Within PBEsol, a 2D slab of FeZrPTe<sub>2</sub> (remark: doubtful) is found to have an electronic density of states near the Fermi level (within about 0.2 eV) of 0.518 states/eV per atom.
Within WC, LaRu2P2 (I4/mmm) (-1.2% biaxial strain in the (110) plane) is found to have an electronic density of states near the Fermi level (within about 0.2 eV) of 0.491 states/eV per atom, an E<sub>strained</sub> − E<sub>unstrained</sub> of 4.454 meV/atom and a mean biaxial stress (tension positive) of -3.474 GPa.
Sn<sub>3</sub>S<sub>4</sub>Se<sub>2</sub> (Cm) (-2.25% equibiaxial strain in (001)) was studied in PET-OMAD-S+D3(BJ) (machine-learned potential), where its volume per atom equals 21.5 Å³ per atom.
Within PBEsol, SbBN<sub>2</sub> (R3m) (biaxially strained by -2.4% in the (0001) plane, cell otherwise fixed) (remark: doubtful) is found to have an E<sub>strained</sub> − E<sub>unstrained</sub> of 21.05 meV/atom.
Within MACE-MPA-0 (machine-learned potential), SrHfNi2Sb2 (R3m) (remark: without LO-TO splitting) is found to have an ω<sub>max</sub>(Γ) of 193 cm^-1.
Within LDA, SnGe<sub>3</sub>Se<sub>2</sub>Te<sub>2</sub> (Pm) (-1% equibiaxial strain in (001)) is found to have an E<sub>strained</sub> − E<sub>unstrained</sub> of 1.993 meV/atom and a mean biaxial stress (tension positive) of -1.304 GPa.
SnGeSiS6 (P2) was studied in PBEsol, where its average electron effective mass equals 0.22 m0.
Within SCAN, InGaAsSb (Pmm2) (-0.75% biaxial strain in the (010) plane) is found to have an E<sub>strained</sub> − E<sub>unstrained</sub> of 1.134 meV/atom and a mean biaxial stress (tension positive) of -0.759 GPa.
indium(III) antimonide was studied in PW91, where its bulk elastic modulus equals 38 GPa. Experimentally, InSb (F-43m) has a bulk modulus of 46.9 GPa (298 K, from single-crystal elastic constants).
ordered Ge<sub>0.75</sub>Si<sub>0.25</sub> (P3m1) (+6.75% shear, axes [0001] and [11-20]) was studied in GFN1-xTB (tight binding), where its calculated band gap E<sub>g</sub> equals 0.00 eV.
SrO2 (I4/mmm) was studied in r2SCAN, where its volume per atom equals 14.0 Å³ per atom. In experiments on it, the volume is 13.76 Å³/atom (diffraction).
Within PET-MAD-S 1.6+D3(BJ) (machine-learned potential), γ-cuprous bromide (initialized as B3 (zinc blende)) is found to have a volume per atom of 22.1 Å³ per atom. Measurements on it find a volume of 23.09 Å³/atom (diffraction).